We ran GGA-PBEsol on Pt2Pd2GeSi3 (Pm, #6) and found that its E_f is -0.6 eV/atom. When WP (P-6m2, #187) is calculated with GGA-PBE, the E_f is -0.4 eV/atom. We ran PBE+D3(BJ) on LiAsBr4 (C2/m) and found that its E_f is -1.0 eV/atom. We ran MACE-MPA-0 (machine-learned potential) on InNbO4 (P-4m2) and found that its E_f is -2.2 eV/atom. We ran r2SCAN+rVV10 on Cd4S3Te (R-3m, #166) (remark: doubtful: it includes the strain energy of another functional's geometry) and found that its E_f is -0.6 eV/atom. When Pt2PdNiSi4 (Pm, #6) is calculated with GGA-PBE, the E_f is -0.6 eV/atom. We ran GGA-PBE on LaCo4C (P6/mmm, #191) and found that its E_f is -0.1 eV/atom. We ran MACE-MPA-0 (machine-learned potential) on Ba2Sc4HfZrO12 (Pm, #6) and found that its E_f is -3.4 eV/atom. When Bi8Se9 (R-3m) is calculated with r2SCAN+rVV10 (remark: doubtful: it includes the strain energy of another functional's geometry), the E_f is -0.4 eV/atom. In experiments on Bi8Se9 (R-3m), the formation enthalpy is -500 kJ/mol (powder, 298 K, EMF of concentration cells). When Hf5TiN6 (P4/mmm, #123) is calculated with rVV10 (remark: doubtful: it includes the strain energy of another functional's geometry), the E_f is -1.7 eV/atom. We ran revTPSS on Si2CGe (Cm, #8) (remark: doubtful: it includes the strain energy of another functional's geometry) and found that its E_f is 0.1 eV/atom. We ran PET-MAD-S 1.6 (machine-learned potential) on Al5P2As3 (Imm2, #44) and found that its E_f is -0.7 eV/atom. We ran r²SCAN on Zr4CdAlC2 (P-6m2, #187) (remark: doubtful: it includes the strain energy of another functional's geometry) and found that its E_f is -0.7 eV/atom. We ran PET-MAD-S 1.6 (machine-learned potential) on AlN (P-6m2, #187) (initially WC-type) (remark: doubtful: it includes the strain energy of another functional's geometry) and found that its E_f is -0.9 eV/atom. Measurements on AlN (P63mc) find a formation enthalpy of -76.1 kcal/mol, or -1.65 eV/atom (298 K, dissociation pressure). When ZrTiGe2 (Pmma, #51) is calculated with MACE-MPA-0 (machine-learned potential) (remark: doubtful), the E_f is -0.5 eV/atom. We ran LDA on CsKSnF6 (P3m1, #156) and found that its E_f is -2.9 eV/atom. We ran LDA on TaVS2Se2 (P3m1, #156) (remark: doubtful: it includes the strain energy of another functional's geometry) and found that its E_f is -0.9 eV/atom. We ran GGA-PBE on CoSi (P63/mmc) (started as NiAs type) (remark: doubtful: it includes the strain energy of another functional's geometry) and found that its E_f is -0.4 eV/atom. In experiments on CoSi (P213), the formation enthalpy is -100.8 kJ/mol, or -0.5224 eV/atom (298 K). When Fe7Co4Ni3 (P4/mmm) is calculated with GGA-PBE, the E_f is 0.0 eV/atom. We ran GGA-PBE on Zn5Si (R32) and found that its E_f is 0.1 eV/atom. When NaYOS (Pmm2, #25) is calculated with GGA-PBE, the E_f is -2.1 eV/atom. We ran r²SCAN on WTiCN (P2/m, #10) and found that its E_f is -0.8 eV/atom. We ran r²SCAN on BiNbTe4 (P21/m, #11) and found that its E_f is -0.2 eV/atom. We ran r²SCAN on Mg6O5S (P2/m) (remark: doubtful: it includes the strain energy of another functional's geometry) and found that its E_f is -2.6 eV/atom.